DFT results

Formula; Space group; Case; Theory; Remark; Largest spin moment on one atom [μB]; observed
α-quartz-type ferric orthophosphate; -; -1.5% biaxial strain in the (11-20) plane, other dimensions held; PBE0; not the ground state; 4.204; FePO4 (Pnma): ordered moment 4.15 μB (for Fe, at 2 K, by neutron diffraction, on a powder)
HfO4V; Cm; -; PBEsol+U; -; 1.064; -
FNa2NiO2; P-3m1; -; r2SCAN meta-GGA; -; 1.040; -
CdCl2-type nickelous chloride; -; at 3 GPa; LDA+U; -; 1.537; NiCl2 (R-3m) at ambient pressure: ordered moment 2.11 μB (for Ni)